Simulation summary

crystal	symmetry	system	method	volume [Å³ per atom]	measured
CsRbO	F-43m	-	DFT-r2SCAN	28.2	-
Ti7B10C2	P-6m2, no. 187	-	DFT-PBE	8.9	-
TlCr4VS8	Cm	-	DFT-r2SCAN	18.6	-
Ba2AuBi	Fm-3m, no. 225	treated as non-magnetic	r2SCAN+rVV10	35.5	-
IrBeB	P63mc	-	DFT-r2SCAN	10.0	-
chalcopyrite ZnSiP2	I-42d	-	DFT-PBE	19.3	-
CsScCl3	P63/mmc, no. 194	-	HSEsol	28.1	volume 28.28 Å³/atom (diffraction)
zincblende BeO	-	-	r2SCANh	6.8	BeO (P63mc): volume 6.90 Å³/atom (diffraction)
LiMgTaO4	Cmcm	-	DFT-r2SCAN	11.5	-
SrFe2O4	Cm, no. 8	-	DFT-r2SCAN	14.5	SrFe2O4 (P21/c): volume 14.32 Å³/atom (diffraction)
YNi2B2C	I4/mmm, no. 139	-	DFT-PBE	10.9	-
KYTe2	R-3m, no. 166	-	DFT-r2SCAN	35.7	-
Na2AuNbO2	P-6m2	-	DFT-r2SCAN	13.7	-
Ba2InTaO6	Fm-3m	-	r2SCAN+U	14.3	-
BiMgO2Br	Amm2, no. 38	-	r2SCAN+rVV10	18.1	-
MgSiF6	I4/m, no. 87	-	r2SCAN0	11.7	-
K2FeIO6	R-3m, no. 166	-	r2SCAN+U	12.9	-
CrCoB8	P2/m, no. 10	-	DFT-r2SCAN	7.3	-
NaLiZnSi	F-43m, no. 216	-	DFT-r2SCAN	15.8	-
LuTl3	Pm-3m, no. 221	-	DFT-r2SCAN	25.8	volume 25.18 Å³/atom (diffraction)
LiGd2AsS2	Immm, no. 71	-	DFT-r2SCAN	23.5	-
K2SnCl6	P21/c	-	r2SCAN+rVV10	27.1	K2SnCl6 (P4/mnc): volume 27.61 Å³/atom (diffraction)
La4PdO7	C2/m, no. 12	-	DFT-r2SCAN	15.5	volume 15.51 Å³/atom (diffraction)
FeCo2Be	P4/mmm	-	DFT-r2SCAN	10.1	-